NiCu2Zn in P4/mmm, +3% uniaxial strain along [001]; r²SCAN; V/N 11.6 A^3/atom [expt.: unstrained NiCu2Zn (P4/mmm): volume 12.01 Å³/atom (diffraction)]
Al₃As₂InP₂ in Pmm2, #25, +0.8% strain applied along the [100] axis; GFN1-xTB (tight binding); V/N 22.7 A^3/atom
BiNaO₆Sr₃ in R-3c, #167, +1.2% strain applied along the [1-100] axis; GGA-PBE; V/N 15.9 A^3/atom
Hf₄N₅Zr in R-3m, #166, +0.5% strain applied along the [11-20] axis; GGA-PBEsol; V/N 11.4 A^3/atom
strontium zirconium trioxide in Pnma, #62; rev-vdW-DF2; V/N 14.1 A^3/atom [expt.: volume 13.79 Å³/atom (diffraction)]
Al₂InP₃ in P3m1, #156, under an applied pressure of 4 GPa; MACE-MPA-0+D3(BJ) (machine-learned potential); V/N 21.0 A^3/atom
IrMoO₉W in P4mm, #99; GGA-PBEsol; V/N 13.5 A^3/atom
Pd3Ge in Fm-3m, at 15 GPa; rVV10; V/N 14.3 A^3/atom
GaAlBN3 in Cm, at 4 GPa; r2SCAN+D3(BJ); V/N 9.1 A^3/atom
Al₃As₆Ga₄P in R3m, #160, under an applied pressure of 3 GPa; GFN1-xTB (tight binding); V/N 21.8 A^3/atom
CdZnS2 in P3m1; SevenNet-0 (machine-learned potential); V/N 23.1 A^3/atom
Sn2ScTaO6 in P4/mmm; MS2; V/N 13.2 A^3/atom
CoFe₃MnNi₃ in Pmm2, #25, under an applied pressure of 6 GPa; GGA-PBEsol; V/N 10.6 A^3/atom
lead orthostannate in P4₂/mbc, #135, under an applied pressure of 6 GPa; GGA-PBE; V/N 16.7 A^3/atom
elemental iron in Fm-3m, #225; PET-OMat-S (machine-learned potential); V/N 10.3 A^3/atom [expt.: volume 11.58 Å³/atom (diffraction)]
rock salt caesium chloride in Fm-3m, #225, +0.5% strain applied along the [111] axis; GGA-PBE; V/N 44.6 A^3/atom [expt.: unstrained CsCl (Fm-3m): volume 43.24 Å³/atom (diffraction)]
3C-carborundum in F-43m, #216, ε_biax = +3% in the (111) plane; GGA-PBEsol; V/N 10.9 A^3/atom [expt.: unstrained SiC (F-43m): volume 10.35 Å³/atom (diffraction)]
AgF₅Li₄ in I4/mmm, #139; PET-MAD-S 1.6 (machine-learned potential); V/N 10.6 A^3/atom
Fe7Ni in Im-3m, -1.5% uniaxial strain along [110]; GGA-PBE; V/N 11.5 A^3/atom
In₃NTe₃ in P-62m, #189; GGA-PBEsol; V/N 25.6 A^3/atom
BeCd₄Se₈Zn₃ in Pm, #6; LDA; V/N 23.5 A^3/atom
Cu3FeSi4 in R3, at 2.5 GPa; PET-MAD-S 1.6 (machine-learned potential); V/N 11.8 A^3/atom
AgBaLaO₆Te in F-43m, #216; GGA-PBE; V/N 15.0 A^3/atom
ZrCuSiAs in P4/nmm, -1% biaxial strain in the (001) plane; PET-OMAD-S (machine-learned potential); V/N 15.6 A^3/atom
AsBInSb in Pmm2, #25; GGA-PBE; V/N 23.7 A^3/atom
Mn2CoGaN in P4/mmm; PET-OMat-S (machine-learned potential); V/N 10.8 A^3/atom
AgAsBiI in R3m, #160; PBE+D3(BJ); V/N 27.5 A^3/atom
silicon(IV) sulfide in P6₂22, #180; r²SCAN; V/N 26.3 A^3/atom [expt.: SiS2 (I-42d): volume 21.34 Å³/atom (diffraction)]
CoCuSi₂ in Pmn2₁, #31, ε_biax = -2.25% in the (100) plane; MACE-MPA-0 (machine-learned potential); V/N 12.3 A^3/atom
Ru2CuAl6 in C2/m; PET-MAD-S 1.6 (machine-learned potential); V/N 13.8 A^3/atom
GeNbSiTi in Pmm2, #25, ε_biax = +2% in the (001) plane; GGA-PBEsol; V/N 15.8 A^3/atom
Ag₂LiP in Fm-3m, #225; GGA-PBEsol; V/N 15.1 A^3/atom